Calculated properties

Compound & Symmetry & System & Theory & Result & experiment \\
\hline
AlBN2 & P-62m, hexagonal & - & rev-vdW-DF2 & average volume per atom 11 Å3/atom & - \\
FeCo2NiB2 & Cm & -1% biaxial strain in the (001) plane & DFT-PBE & average volume per atom 9 Å3/atom & - \\
In3GaSe3S & - & nanosheet & DFT (LDA) & IP 6.0 eV & - \\
Hf3InN4 & Pm-3m, cubic & - & DFT-PBE & heat of formation -1.1 eV per atom & - \\
TiWS2Te2 & P-6m2, hexagonal & at 1 GPa & DFT (LDA) & N(E) within ~0.2 eV of E_F 0.765 states/eV per atom & - \\
Rh2CoSi4 & Pnma, orthorhombic & - & DFT-PBE & average volume per atom 14 Å3/atom & - \\
wurtzite InN & P63mc & +1.5% biaxial strain in the (0001) plane & MACE-MPA-0 (machine-learned potential) & average volume per atom 16 Å3/atom & unstrained InN (P63mc): volume 15.39 Å³/atom (diffraction) \\
AgCuMn2Sb2 & P-4m2, tetragonal & +1.5% biaxial strain in the (001) plane & DFT-PBEsol & lattice parameter a 4.006 angstrom; cell parameter along the c axis 6.680 angstrom; density ρ 8.129 g/cc; mean nearest-neighbour distance 2.708 angstrom; minimum distance from Ag to its nearest neighbors 2.803 angstrom; distance from silver to the furthest atom in its first coordination sphere 2.872 angstrom & - \\
In6AlAs5Sb2 & Cm, monoclinic & -0.5% uniaxial strain along [010] & DFT-PBEsol & lattice parameter a 14.46 angstrom; unit-cell parameter b 4.329 angstrom; cell parameter along the c axis 13.06 angstrom; density ρ 5.448 g/cc; mean nearest-neighbour distance 2.615 angstrom; minimum distance from Sb to its nearest neighbors 2.670 angstrom & - \\
Ag2Ni3Sn2 & Cm, monoclinic & -1.5% biaxial strain in the (010) plane & DFT-PBE & N(E) within ~0.2 eV of E_F 0.605 states/eV per atom & - \\
cubic Laves phase ZrZn2 & - & - & DFT-PBEsol & lattice parameter a 7.285 angstrom; density ρ 7.628 g/cc; mean nearest-neighbour distance 2.724 angstrom & a = 7.41 Å (cubic), density 7.16 g/cm³ (cubic) \\
MoAl5 & R-3c, rhombohedral & - & DFT-r2SCAN & N(E) within ~0.4 eV of E_F 0.241 states/eV per atom & - \\
ordered In0.5Ga0.5Se & R3m, rhombohedral & - & PBE+D4 & heat of formation -0.5 eV per atom & - \\
ordered Ge2.5Si1.5C & R3m, rhombohedral & -1.5% biaxial strain in the (0001) plane & MACE-MPA-0 (machine-learned potential) & average volume per atom 17 Å3/atom & - \\
B2NAs & P-4m2, tetragonal & -1% uniaxial strain along [001] & GFN1-xTB (tight binding) & calculated band-gap energy 2.0 eV & - \\
La3AgSiS7 & P63 & - & DFT-HSE06 & calculated lowest direct bandgap 2.983 eV & - \\